Within LAK, HfSiC2 in P-4m2 (remark: doubtful: the gap is so narrow that the bands may be inverted) is found to have a mh* (harmonic average over directions) of 0.808 m0.
Ti2CrN3 in Immm (+1.6% biaxial strain in the (001) plane, other dimensions held) was studied in PBEsol, where its magnetic moment per atom equals 0.3 μ_B/atom.
LaSbN2I2 in Pmm2, orthorhombic (at 4 gigapascals) was studied in LDA, where its density of electronic states g(E) within roughly 0.2 eV on either side of the Fermi level equals 0.271 states/eV per atom.
As measured, unstrained GaAs (F-43m) has a volume of 22.59 Å³/atom (diffraction). Within PBE+D4, ZB GaAs (-1% isotropic strain within the (110) plane) is found to have a cell volume per atom of 23 Å^3/atom.
A sheet of CuSn5O6 was studied in PBEsol, where its mean nearest-neighbour distance equals 2.101 Å, its thickness between the outermost atoms equals 2.538 Å, its unit-cell parameter a equals 3.931 Å, its b lattice parameter equals 10.83 Å and its average of the 4 shortest interatomic distances from the Cu site equals 1.926 Å.
Within LDA, Ge3Si3N8 in C2, monoclinic (-1.2% strain applied along the [001] axis) is found to have a calculated minimum direct band gap of 3.243 eV.
Within PBE, BaSrHf2O6 (barium strontium hafnium oxide) in P4/mmm, tetragonal is found to have a unit-cell parameter a of 4.166 Å, a unit-cell parameter c of 8.331 Å, a crystallographic density Dx of 7.787 g/cc and a mean nearest-neighbour distance of 2.247 Å.
In experiments on In2O3 (R-3c), the formation enthalpy is -1.9193 eV/atom (α, 298 K). Within PBEsol, corundum-type In2O3 in R-3c, rhombohedral is found to have an enthalpy of formation of -1.7 eV/atom.